La4RuZn2 (C2/m) was studied in r²SCAN+rVV10, where its formation energy per atom equals -0.28 eV atom⁻¹. Ba5Sr2 (R-3m) was studied in r²SCAN+D4, where its formation energy per atom equals 0.00 eV atom⁻¹. BaPd2Ga (P6_3/mmc) was studied in r²SCAN+SOC, where its formation energy per atom equals -0.71 eV atom⁻¹. Au5Ag (P-62m) was studied in HSE06 (remark: doubtful: it includes the strain energy of another functional's geometry), where its formation energy per atom equals -0.02 eV atom⁻¹. Within HSE06, Cu3PS4 (Pmn21) is found to have a formation energy per atom of -0.41 eV atom⁻¹. YAuAgAl (F-43m) was studied in PBEsol, where its formation energy per atom equals -0.57 eV atom⁻¹. Sn3SiGe4C8 (Fmm2) was studied in r2SCAN, where its formation energy per atom equals 0.43 eV atom⁻¹. FeMn4CoPt4 (Amm2) was studied in PBEsol, where its formation energy per atom equals -0.02 eV atom⁻¹. Y3Co2Zn (P4/mmm) was studied in r2SCAN (remark: doubtful: it includes the strain energy of another functional's geometry), where its formation energy per atom equals -0.21 eV atom⁻¹. Within rVV10, W4MoS6Te4 (Cm) is found to have a formation energy per atom of -0.53 eV atom⁻¹. Within LDA, BiSb3S2Te4 (Pm) (remark: doubtful: it includes the strain energy of another functional's geometry) is found to have a formation energy per atom of -0.19 eV atom⁻¹. Within LDA, AgTaSe3 (Cmcm) (remark: doubtful: it includes the strain energy of another functional's geometry) is found to have a formation energy per atom of -0.48 eV atom⁻¹. ScPdGa (Pnma) was studied in r²SCAN+SOC, where its formation energy per atom equals -0.91 eV atom⁻¹. Within LDA, TlCuS (P4/nmm) is found to have a formation energy per atom of -0.30 eV atom⁻¹. Experimentally, TlCuS (P4/nmm) has a formation enthalpy of -88.31 kJ/mol, or -0.3051 eV/atom (298 K, EMF of cells with a Cu+ solid electrolyte). Within r2SCAN, TlNbOF4 (C2) is found to have a formation energy per atom of -2.93 eV atom⁻¹. PdNiCu2 (R-3m) was studied in AM05 (remark: doubtful: it includes the strain energy of another functional's geometry), where its formation energy per atom equals 0.02 eV atom⁻¹. Within r²SCAN+D3(BJ), a sheet of Sn2SSe3 (P-1) (1 layer) is found to have a formation energy per atom of -0.40 eV atom⁻¹. A two-dimensional (2D) nanosheet of PtTa2Se6 (C2/m) (1L) was studied in optB88-vdW (remark: doubtful: it includes the strain energy of another functional's geometry), where its formation energy per atom equals -0.59 eV atom⁻¹. Within HSE06, MgSc6Sn (P-6m2) is found to have a formation energy per atom of -0.23 eV atom⁻¹. Within LDA, RbK4F5 (C2/m) (remark: doubtful: it includes the strain energy of another functional's geometry) is found to have a formation energy per atom of -2.88 eV atom⁻¹. silver indium ditelluride (AgInTe2) (Pna2_1) was studied in HSE06, where its formation energy per atom equals -0.41 eV atom⁻¹. As measured, AgInTe2 (I-42d) has a formation enthalpy of -115.1 kJ/mol (powder, 298 K, solid-state EMF at 420-489 K). CoNi (R-3m) was studied in vdW-DF-C09 (remark: doubtful: it includes the strain energy of another functional's geometry), where its formation energy per atom equals 0.00 eV atom⁻¹. Mo3ReS6Te2 (Pmm2) was studied in LDA (remark: doubtful: it includes the strain energy of another functional's geometry), where its formation energy per atom equals -0.76 eV atom⁻¹. Al2S2Se (I41md) was studied in WC (remark: doubtful: it includes the strain energy of another functional's geometry), where its formation energy per atom equals -1.00 eV atom⁻¹. Si3Te4 (C2/m) was studied in MS2 (remark: doubtful: it includes the strain energy of another functional's geometry), where its formation energy per atom equals 0.22 eV atom⁻¹. La8SbAs4S3 (R-3m) was studied in PBEsol, where its formation energy per atom equals -1.77 eV atom⁻¹. LaNi2Ga (R-3m) was studied in PBEsol, where its formation energy per atom equals -0.51 eV atom⁻¹. SnGe2 (I4_1/amd) was studied in N12 (remark: doubtful: it includes the strain energy of another functional's geometry), where its formation energy per atom equals 0.05 eV atom⁻¹. Within SevenNet-0 (machine-learned potential), Sr2AlGaP4O16 (C2/m) is found to have a formation energy per atom of -2.44 eV atom⁻¹. A sheet of Zr2Se3Te (C2/m) (1 layer) was studied in MS-B86bl (remark: doubtful: it includes the strain energy of another functional's geometry), where its formation energy per atom equals -1.26 eV atom⁻¹. Within PET-OMat-S (machine-learned potential), Nb2MnPd (P4/mmm) is found to have a formation energy per atom of -0.15 eV atom⁻¹. SnSi2Ge3C2 (Pmm2) was studied in PBEsol, where its formation energy per atom equals 0.46 eV atom⁻¹.